Simulation summary

CoNi3Sn2 (P-3m1, #164) (biaxially strained by -1.2% in the (0001) plane) was studied in DFT (r2SCAN), where its average volume per atom equals 13.2 Å³ per atom.
Within HSE06+D3(BJ), C12H4I4O2S4 (P-1, #2) (P = 1.5 GPa) is found to have an average volume per atom of 15.2 Å³ per atom. Experiment gives C12H4I4O2S4 (P-1) at ambient pressure a volume of 17.76 Å³/atom (300 K, diffraction).